Simulation summary

formula	space group	system	method	calculated band gap [eV]	experimental value
Y(CO3)(OH)·H2O	P21	-	r2SCAN+rVV10	5.83	-
HgO	P4122	-	HSE06	2.67	HgO (montroydite, Pnma): band gap 1.9 eV
Sn2P2S6	Cc	-	HSE06	2.75	-
Pd2YbKH6	Fm-3m	-	r2SCAN	0.00	-
Re3MoHf2	P63/mmc	-	PBE	0.00	-
ThCa2S3	P-3m1	-	HSE06	0.00	-
calcite-type GaBO3	-	-	DD-RSH-CAM with spin-orbit coupling	7.99	-
antifluorite Ca2Si	-	-	HSE06+D3	0.97	Ca2Si (Pnma): band gap 0.9 eV (298 K)
AgBeBO3	P21	-	r2SCAN+rVV10	2.20	-
PbCs2F6	P-3m1	-	HSE06	5.81	-
Hf2NbWN2	P4mm	-	r2SCAN	0.00	-
GaMgLiF6	P42nm	-	HSE06	8.76	-
Zn2PN3	Cmc21	-	HSE06	4.15	optical gap 3.7 eV (at an unstated temperature, by diffuse reflectance spectroscopy, on a powder)
BiZr2Sb3	P21/m	-	r2SCAN	0.00	-
AlKS2	I-42d	-	HSEsol	4.80	-
BaCl2O8	C2/m	-	HSE06	7.43	-
ZnTl2Se4	I-4	-	HSE06	1.02	-
Ni9ThSi4	I4/mcm	-	r2SCAN	0.00	-
YHCl2	P63/mmc	-	HSE06	5.37	-
Sr5Fe6O18	P-6m2	-	r2SCAN	0.58	-
Cr6Cu3Na4Se12	P1	-	r2SCAN+rVV10	0.00	-
SrTlCs2Br5	Pmc21	-	r2SCAN	3.20	-
CuLiS	P-1	treated as non-magnetic	r2SCAN	1.54	CuLiS (phase not stated): optical gap 2.0 eV (assuming indirect transition, sputtered film, optical transmission and reflection)
LiInH4	I-4	-	HSE06	5.74	-